Simulation summary

DFT-LDA predicts that Mo4IrPt3 in Pmm2 has a length of lattice vector a of 2.717 Å, a unit-cell edge length b of 4.422 Å and a unit-cell parameter c of 9.729 Å.

r²SCAN gives Re2C in P63/mmc a length of lattice vector a of 2.846 Å and a unit-cell parameter c of 9.844 Å. Experiment gives it a = 2.842, c = 9.858 Å (powder XRD).

GGA-PBE gives TiCo2Be in Fm-3m a length of lattice vector a of 5.580 Å, a D_calc of 6.680 g/cm^3, an avg. NN distance rNN of 2.416 Å and a shortest interatomic distance of 2.416 Å.

r²SCAN gives Li16BC15 in Fmm2 a length of lattice vector a of 10.75 Å, a unit-cell edge length b of 14.46 Å and a unit-cell parameter c of 9.675 Å.

GGA-PBE predicts that a substitutional In impurity at the Pb site (InPb) in altaite (lead(II) telluride) (1 of 16 replaced) has a length of lattice vector a of 6.540 Å, a doped-site bond distance d_avg, averaged over the 6 nearest neighbours of 3.223 Å and a change in cell volume per atom of -0.644 %.

GGA-PBE gives a substitutional Al impurity at the Si site (AlSi) (10-fold site) in PtNi3Ge2Si2 in P4mm (doped with 25% aluminum and biaxially strained by -1% in the (001) plane) a length of lattice vector a of 3.276 Å, a unit-cell parameter c of 9.915 Å, a doped-site bond distance d_avg, averaged over the 10 nearest neighbours of 2.624 Å and a change in cell volume per atom of 0.464 %.

DFT-LDA predicts that strontium disilicide (SrSi2) in I41/amd has a length of lattice vector a of 4.357 Å, a unit-cell parameter c of 13.63 Å, a D_calc of 3.690 g/cm^3, an avg. NN distance rNN of 2.584 Å and a mean interatomic distance between strontium and its 12 nearest neighbouring atoms of 3.238 Å. When SrSi2 (I41/amd) is measured, a = 4.429, c = 13.842 Å (diffraction) and the density is 3.51 g/cm³ (α-ThSi2 type, high-pressure high-temperature synthesised form, X-ray diffraction).

GGA-PBEsol predicts that Ge3SSeTe in P3m1 has a length of lattice vector a of 3.956 Å, a unit-cell parameter c of 9.907 Å, a D_calc of 5.645 g/cm^3, an avg. NN distance rNN of 2.684 Å and a shortest interatomic distance of 2.589 Å.

GGA-PBE predicts that Au9HgSn2 in C2 has a length of lattice vector a of 9.147 Å, a unit-cell edge length b of 5.265 Å, a unit-cell parameter c of 10.05 Å, a D_calc of 15.81 g/cm^3, an avg. NN distance rNN of 2.915 Å and an angle β between the conventional lattice vectors a and c of 106.5 deg.

DFT-LDA predicts that a substitutional Zr impurity at the Ti site (ZrTi) in TiNbSi4 in F222 (with 25% zirconium) has a length of lattice vector a of 4.789 Å, a unit-cell edge length b of 8.253 Å, a unit-cell parameter c of 8.574 Å, a doped-site bond distance d_avg, averaged over the 14 nearest neighbours of 2.863 Å and a change in cell volume per atom of 2.055 %.

GGA-PBEsol predicts that a substitutional Ge impurity at the Ga site (GeGa) (site 2 of 2) in InGaAlN3 in P3m1 (with 16.7% germanium) has a length of lattice vector a of 3.263 Å, a unit-cell parameter c of 16.16 Å, a doped-site bond distance d_avg, averaged over the 4 nearest neighbours of 1.906 Å and a change in cell volume per atom of 0.306 %.

GGA-PBE gives a substitutional Sb impurity at the Se site (SbSe) in PbSnSSe in Pmm2 (1 of 8 replaced) a length of lattice vector a of 4.270 Å, a unit-cell edge length b of 5.995 Å, a unit-cell parameter c of 4.468 Å, a doped-site bond distance d_avg, averaged over the 6 nearest neighbours of 3.101 Å and a change in cell volume per atom of 1.177 %.